First-principles data

Calculations on monoclinic Li2TaNbO6 [C2] with HSE06@PBE yield a calculated smallest direct gap of 5.892 eV.
With WC, we obtain for hexagonal Nb4Sb2O [P-6m2] a volume of 18.5 Å³ per atom.
With PBEsol, we obtain for monoclinic Mg4SSeTe2 [Cm] a mean electron effective mass of 0.21 electron masses.
With PBE, we obtain for orthorhombic chromium(VI) oxide (CrO3) [Ama2] (-3.6% biaxial strain in the (001) plane, other dimensions held) (remark: doubtful) a hole mass (harmonic mean over directions) of 2.342 m_e.
Calculations on Ba2HfO4 [I4/mmm] (-3% uniaxial strain along [001]) with GLLB-SC yield a calculated band gap of 6.10 eV.
With PET-OMAD-S (machine-learned potential), we obtain for monoclinic Ge3Si8C [Cm] (-4.5% uniaxial strain along [100], other dimensions held) an energy relative to the unstrained cell of 14.30 meV/atom and a uniaxial stress, positive in tension of -5.176 GPa.
Measurements on TiO2 (Pbcn) find a density of 4.329 g/cm³ (TiO2 II (α-PbO2 type)) and a = 4.531, b = 5.501, c = 4.906 Å (powder, on the paper's own axes). Calculations on titania-II with LDA yield a density of 4.455 g/cm³, a mean distance to the nearest neighbour of 1.863 Å, a lattice constant a of 4.505 Å, a lattice constant b of 5.445 Å, a lattice constant c of 4.854 Å and a mean distance from the Ti site to its 7 nearest neighbours of 2.110 Å.
With PBE+D3(BJ), we obtain for hexagonal ordered In0.5Ga0.5S [P-6m2] (on the lattice of InGaSe2) (remark: without LO-TO splitting) a highest zone-center phonon frequency of 299 cm⁻¹.
When Al0.5In0.5N (alloy, wurtzite, P63mc) is measured, the optical gap is 2.56 eV (film, sputtered on sapphire, degenerate n-type 10^20-10^21 cm-3, Burstein-Moss shifted). Calculations on InAlN2 [P3m1] (+1.5% uniaxial strain along [0001]) with PBE0@PBE yield a calculated smallest direct gap of 2.263 eV.
Experimentally, unstrained LaNi5 (P6/mmm) has a = 5.017, c = 3.987 Å (quoted from Buschow and van Mal) and a density of 8.3 g/cm³ (298 K, as-cast). With PBEsol, we obtain for CaCu5-type LaNi5 [P6/mmm] (-1% biaxial strain in the (0001) plane) a lattice constant a of 4.865 Å, a lattice constant c of 3.947 Å, a density of 8.874 g/cm³, a mean distance to the nearest neighbour of 2.487 Å, a shortest distance from La to its first shell of neighbours of 2.809 Å and a longest distance from La to its first shell of neighbours of 3.132 Å.
Experimentally, GaP (F-43m) has a Poisson's ratio of 0.31 (single crystal), a longitudinal speed of sound of 6.32 km/s (298 K) and a transverse speed of sound of 3.75 km/s. Experimentally, GaP (sphalerite, F-43m) has a Debye temperature of 446 K. Experimentally, GaP (zincblende, F-43m) has a hardness of 940 kgf/mm². Calculations on hexagonal gallium(III) phosphide with GFN1-xTB (tight binding) yield an elastic constant C44 of 32.10 GPa, a Poisson's ratio (Hill average) of 0.262, a Vickers hardness (empirical estimate) of 5.904 GPa, a longitudinal speed of sound in a polycrystal of 5.717 km/s, a transverse speed of sound in a polycrystal of 3.247 km/s and an elastic Debye temperature of 380.4 K.
When Hf3Ni2Si3 (Cmcm) is measured, a = 3.831, b = 9.862, c = 13.003 Å (diffraction, on the paper's own axes) and the density is 9.97 g/cm³ (orthorhombic, X-ray density, X-ray diffraction). With LDA, we obtain for orthorhombic Hf3Ni2Si3 [Cmcm] a lattice constant a of 3.785 Å, a lattice constant b of 9.664 Å, a lattice constant c of 12.73 Å, a density of 10.51 g/cm³, a mean distance to the nearest neighbour of 2.416 Å and a shortest distance from Si to its first shell of neighbours of 2.241 Å.
With GLLB-SC, we obtain for Zn8S4Se3Te [P3m1] a hole mass (harmonic mean over directions) of 0.325 m_e.
With PBEsol, we obtain for cubic BaSnO3 [Pm-3m] (-0.5% uniaxial strain along [111]) an energy relative to the unstrained cell of 0.314 meV/atom and a uniaxial stress, positive in tension of -1.232 GPa.
With MACE-MPA-0 (machine-learned potential), we obtain for scheelite-type sodium rhenate(VII) a volume of 15.3 Å³ per atom.
With PBEsol, we obtain for MgZn2Se3 [Imm2] (+3% uniaxial strain along [001]) a volume of 23.7 Å³ per atom.